First-principles data

Within HSE06, B19 WIr [#51] is found to have a bulk modulus in HSE06 of 375 GPa, a shear modulus in HSE06 of 204 GPa and a Young's modulus in HSE06 of 518 GPa.

Within HSE06, CeLu2MgN4 [Cmmm] is found to have a bulk modulus in HSE06 of 166 GPa, a shear modulus in HSE06 of 107 GPa and a Young's modulus in HSE06 of 265 GPa.

Within HSE06, rutile vanadium dioxide is found to have a bulk modulus in HSE06 of 278 GPa, a shear modulus in HSE06 of 141 GPa and a Young's modulus in HSE06 of 362 GPa. As measured, VO2 (monoclinic M1, P21/c) has a bulk modulus of 213 GPa (300 K, high-pressure powder XRD).

Tl2TeO6 [P212121] was studied in HSE06, where its bulk modulus in HSE06 equals 136 GPa, its shear modulus in HSE06 equals 42 GPa and its Young's modulus in HSE06 equals 115 GPa.

Within HSE06, monoclinic W₁₀O₃N₁₅ [#8] is found to have a bulk modulus in HSE06 of 284 GPa, a shear modulus in HSE06 of 196 GPa, a Young's modulus in HSE06 of 477 GPa and an acoustic impedance of 81.3 MRayl.

rhombohedral CuZr₂N₃ [#166] was studied in HSE06, where its bulk modulus in HSE06 equals 201 GPa, its shear modulus in HSE06 equals 59 GPa and its Young's modulus in HSE06 equals 161 GPa.

Within HSE06+D3, monoclinic Ag₃CuTeS [#4] is found to have a bulk modulus in HSE06 of 64 GPa, a shear modulus in HSE06 of 18 GPa, a Young's modulus in HSE06 of 50 GPa, a mean sound speed of 1.7 km/s and a shear modulus of the softest plane and direction of 13.0 GPa.

trigonal RbK₅Si₆B₁₈ [#156] was studied in HSE06, where its bulk modulus in HSE06 equals 100 GPa, its shear modulus in HSE06 equals 89 GPa and its Young's modulus in HSE06 equals 205 GPa.

Li3Nb3Mo4B20 [Imm2] was studied in HSE06, where its bulk modulus in HSE06 equals 277 GPa, its shear modulus in HSE06 equals 248 GPa and its Young's modulus in HSE06 equals 573 GPa.

Within HSE06+D3, trigonal Sr₃MgAs₆O₁₈I₂ [#143] is found to have a bulk modulus in HSE06 of 67 GPa, a shear modulus in HSE06 of 39 GPa and a Young's modulus in HSE06 of 98 GPa.

tetragonal MgNi₄Zn₃ [#139] was studied in HSE06, where its bulk modulus in HSE06 equals 136 GPa, its shear modulus in HSE06 equals 67 GPa and its Young's modulus in HSE06 equals 172 GPa.

Within HSE06, tetragonal AgMg₂AlSe₄ [#121] is found to have a bulk modulus in HSE06 of 52 GPa, a shear modulus in HSE06 of 18 GPa and a Young's modulus in HSE06 of 49 GPa.